First-principles data

We ran r²SCAN+rVV10 on TaMo2VSe8 [P3m1] and found that its lattice constant a is 3.357 Å, its lattice constant c is 26.01 Å, its density is 6.907 g/cm³, its mean distance to the nearest neighbour is 2.540 Å, its shortest distance from Mo to its first shell of neighbours is 2.541 Å and its longest distance from Mo to its first shell of neighbours is 2.541 Å.
When Co2IrNb [Amm2] is calculated with r²SCAN, the lattice constant a is 4.227 Å, the lattice constant b is 5.345 Å, the lattice constant c is 9.166 Å, the density is 12.93 g/cm³, the mean distance to the nearest neighbour is 2.554 Å and the shortest distance from Co to its first shell of neighbours is 2.522 Å.
When NaIn2Br3 [Immm] (Immm order) is calculated with HSE06, the lattice constant a is 4.436 Å, the lattice constant b is 6.482 Å, the lattice constant c is 14.20 Å, the density is 4.005 g/cm³ and the mean distance to the nearest neighbour is 3.122 Å.
We ran r²SCAN on VTiHf2O8 [Pmm2] (uniaxially strained by +1.6% along [010]) and found that its lattice constant a is 3.825 Å, its lattice constant b is 3.967 Å, its lattice constant c is 9.948 Å, its density is 6.422 g/cm³, its mean distance to the nearest neighbour is 1.960 Å and its shortest distance from V to its first shell of neighbours is 1.869 Å.
We ran r²SCAN on IrZnLa2O6 [P21/c] (pressure: 7.5 GPa) and found that its lattice constant a is 5.543 Å, its lattice constant b is 5.625 Å, its lattice constant c is 9.542 Å, its density is 8.627 g/cm³, its mean distance to the nearest neighbour is 2.082 Å and its shortest distance from La to its first shell of neighbours is 2.377 Å. In experiments on IrZnLa2O6 (monoclinic double perovskite, P21/c), a = 5.591, b = 5.687, c = 7.931 Å (300 K, P21/n setting, neutron powder diffraction, on the paper's own axes).
When ZnNiLa2O6 [C2/m] is calculated with PBEsol, the lattice constant a is 9.362 Å, the lattice constant b is 5.389 Å, the lattice constant c is 5.511 Å, the density is 7.300 g/cm³, the mean distance to the nearest neighbour is 1.994 Å and the β of the conventional cell is 125.4 °.
We ran HSE06+D3 on CFN [Imm2] (remark: doubtful: two programs disagree under rVV10) and found that its lattice constant a is 4.262 Å.
We ran r²SCAN on Ni3VTi2 [R-3m] and found that its lattice constant a is 4.823 Å, its lattice constant c is 11.52 Å, its density is 6.929 g/cm³, its mean distance to the nearest neighbour is 2.491 Å, its shortest distance from Ni to its first shell of neighbours is 2.371 Å and its longest distance from Ni to its first shell of neighbours is 2.412 Å.
We ran r²SCAN on FeSc2Mg [P4/mmm] (under biaxial strain of +2% in the (001) plane) and found that its lattice constant a is 3.215 Å, its lattice constant c is 7.597 Å, its density is 3.596 g/cm³, its mean distance to the nearest neighbour is 2.833 Å, its shortest distance from Sc to its first shell of neighbours is 2.706 Å and its longest distance from Sc to its first shell of neighbours is 3.257 Å.
When Co3W [Pm-3n] (ferromagnetically ordered) is calculated with PBEsol, the lattice constant a is 4.529 Å, the density is 12.89 g/cm³ and the mean distance to the nearest neighbour is 2.331 Å.
When 3R-TaS2 [R3m] (+1% biaxial strain in the (0001) plane) is calculated with r²SCAN+D3(BJ), the lattice constant a is 3.354 Å, the lattice constant c is 18.26 Å, the density is 6.861 g/cm³, the mean distance to the nearest neighbour is 2.475 Å, the shortest distance from S to its first shell of neighbours is 2.474 Å and the longest distance from S to its first shell of neighbours is 2.477 Å. When unstrained TaS2 (3-layer polytype, R3m) is measured, a = 3.32, c = 17.94 Å (powder X-ray diffraction). When unstrained TaS2 (β, hexagonal) is measured, the density is 7.05 g/cm³.
We ran HSE06+D3 on GaAl5In2Te4S4 [Cm] and found that its lattice constant a is 34.36 Å, its lattice constant b is 3.872 Å, its lattice constant c is 6.704 Å, its density is 4.073 g/cm³, its mean distance to the nearest neighbour is 2.515 Å and its β of the conventional cell is 101.2 °.
When InCuTe2 [I-42d] (under biaxial strain of +2% in the (001) plane) is calculated with HSE06, the lattice constant a is 6.372 Å, the lattice constant c is 12.22 Å, the density is 5.804 g/cm³, the mean distance to the nearest neighbour is 2.676 Å, the shortest distance from Cu to its first shell of neighbours is 2.628 Å and the longest distance from Cu to its first shell of neighbours is 2.628 Å. In experiments on unstrained InCuTe2 (chalcopyrite, I-42d), a = 6.179, c = 12.365 Å (298 K) and the density is 6.1 g/cm³.
We ran HSE06 on Zn2Cd3MgS6 [P3m1] (under biaxial strain of -1% in the (11-20) plane) and found that its lattice constant a is 4.005 Å, its lattice constant c is 19.62 Å, its density is 4.129 g/cm³, its mean distance to the nearest neighbour is 2.431 Å, its shortest distance from Cd to its first shell of neighbours is 2.505 Å and its longest distance from Cd to its first shell of neighbours is 2.537 Å.
When BiS2 [C2/m] is calculated with r²SCAN+D3(BJ), the lattice constant a is 15.82 Å, the lattice constant b is 4.018 Å, the lattice constant c is 11.41 Å, the density is 6.304 g/cm³, the mean distance to the nearest neighbour is 2.431 Å and the β of the conventional cell is 127.5 °.
We ran HSE06 on ZnAuAgSiS4 [I-4] (under biaxial strain of -1% in the (001) plane) and found that its lattice constant a is 5.246 Å, its lattice constant c is 11.98 Å, its density is 5.302 g/cm³, its mean distance to the nearest neighbour is 2.265 Å, its shortest distance from S to its first shell of neighbours is 2.137 Å and its longest distance from S to its first shell of neighbours is 2.552 Å.
When Al5Pd4Co [P4/mmm] is calculated with PBEsol, the lattice constant a is 2.993 Å, the lattice constant c is 15.13 Å, the density is 7.589 g/cm³ and the mean distance to the nearest neighbour is 2.585 Å.
When C18H4Cl4As4S4 [P-1] is calculated with r²SCAN+D3(BJ), the lattice constant a is 7.145 Å, the lattice constant b is 8.601 Å, the lattice constant c is 9.891 Å, the density is 2.422 g/cm³, the mean distance to the nearest neighbour is 1.455 Å and the shortest distance from C to its first shell of neighbours is 1.082 Å.
We ran r²SCAN on Tl4Sc2InLuSe8 [C2/m] (pressure: 2 GPa) and found that its lattice constant a is 13.75 Å, its lattice constant b is 7.929 Å, its lattice constant c is 8.906 Å, its density is 7.301 g/cm³, its mean distance to the nearest neighbour is 2.861 Å and its shortest distance from Se to its first shell of neighbours is 2.725 Å.
We ran r²SCAN on InAs [P63/mmc] and found that its lattice constant a is 3.991 Å, its lattice constant c is 6.760 Å, its density is 6.757 g/cm³ and its mean distance to the nearest neighbour is 2.858 Å. When InAs (zincblende, F-43m) is measured, the density is 5.667 g/cm³.
We ran r²SCAN on Mg2Cd3Se3Te2 [R3m] and found that its lattice constant a is 4.418 Å, its lattice constant c is 53.94 Å, its density is 4.797 g/cm³, its mean distance to the nearest neighbour is 2.657 Å, its shortest distance from Mg to its first shell of neighbours is 2.565 Å and its longest distance from Mg to its first shell of neighbours is 2.746 Å.
We ran r²SCAN on TiAgAl3 [P3m1] (at 20 GPa) and found that its lattice constant a is 4.112 Å, its lattice constant c is 5.283 Å, its density is 5.079 g/cm³, its mean distance to the nearest neighbour is 2.500 Å, its shortest distance from Al to its first shell of neighbours is 2.452 Å and its longest distance from Al to its first shell of neighbours is 2.953 Å.
We ran HSE06 on PbGe4SiN8 [I-4] (uniaxially strained by -1.6% along [001]) and found that its lattice constant a is 6.921 Å, its lattice constant c is 6.850 Å, its density is 6.457 g/cm³, its mean distance to the nearest neighbour is 1.813 Å, its shortest distance from Ge to its first shell of neighbours is 1.798 Å and its longest distance from Ge to its first shell of neighbours is 1.911 Å.
We ran PBEsol on InPt6Co [P4/mmm] (under biaxial strain of +1% in the (001) plane) (remark: not the ground state) and found that its lattice constant a is 3.947 Å, its lattice constant c is 7.765 Å, its density is 18.45 g/cm³, its mean distance to the nearest neighbour is 2.721 Å, its shortest distance from Pt to its first shell of neighbours is 2.697 Å and its longest distance from Pt to its first shell of neighbours is 2.841 Å.
We ran PBEsol on CrPtF6 [P-1] (spins ferromagnetic) and found that its lattice constant a is 4.884 Å, its lattice constant b is 5.014 Å, its lattice constant c is 5.293 Å, its density is 6.090 g/cm³ and its mean distance to the nearest neighbour is 1.892 Å.
When N [C2/c] (pressure: 4 GPa) is calculated with HSE06+D3, the lattice constant a is 5.595 Å, the lattice constant b is 3.573 Å, the lattice constant c is 6.354 Å, the density is 1.559 g/cm³, the mean distance to the nearest neighbour is 1.101 Å and the shortest distance from N to its first shell of neighbours is 1.101 Å. As measured, N2 (solid) at ambient pressure has a density of 1.032 g/cm³ (8 K).
We ran PBEsol on TiVPd4 [C2/m] and found that its lattice constant a is 4.639 Å, its lattice constant b is 8.318 Å, its lattice constant c is 4.639 Å, its density is 10.17 g/cm³, its mean distance to the nearest neighbour is 2.682 Å and its β of the conventional cell is 106.9 °.
We ran r²SCAN on NbZrCN [Pmma] (under biaxial strain of +1% in the (001) plane) and found that its lattice constant a is 5.481 Å, its lattice constant b is 3.163 Å, its lattice constant c is 5.462 Å, its density is 7.370 g/cm³, its mean distance to the nearest neighbour is 2.267 Å and its shortest distance from C to its first shell of neighbours is 2.268 Å.
When Sc8Ge4S [R-3m] (at 5 GPa) is calculated with PBEsol, the lattice constant a is 6.811 Å, the lattice constant c is 19.15 Å, the density is 4.418 g/cm³, the mean distance to the nearest neighbour is 2.556 Å and the mean distance from the S site to its 6 nearest neighbours is 2.439 Å.
When Ta3WTe8 [P-6m2] (pressure: 8 GPa) is calculated with r²SCAN+rVV10, the lattice constant a is 3.528 Å, the lattice constant c is 26.25 Å, the density is 10.26 g/cm³, the mean distance to the nearest neighbour is 2.735 Å, the shortest distance from W to its first shell of neighbours is 2.704 Å and the longest distance from W to its first shell of neighbours is 2.704 Å.
When Cu3CaO4 [Pm-3n] is calculated with r²SCAN, the lattice constant a is 5.551 Å, the density is 5.723 g/cm³ and the mean distance to the nearest neighbour is 2.018 Å.
We ran PBEsol on NbTi2CrN4 [Cm] (parallel spins) and found that its lattice constant a is 5.197 Å, its lattice constant b is 3.000 Å, its lattice constant c is 9.779 Å, its density is 6.568 g/cm³ and its mean distance to the nearest neighbour is 2.083 Å.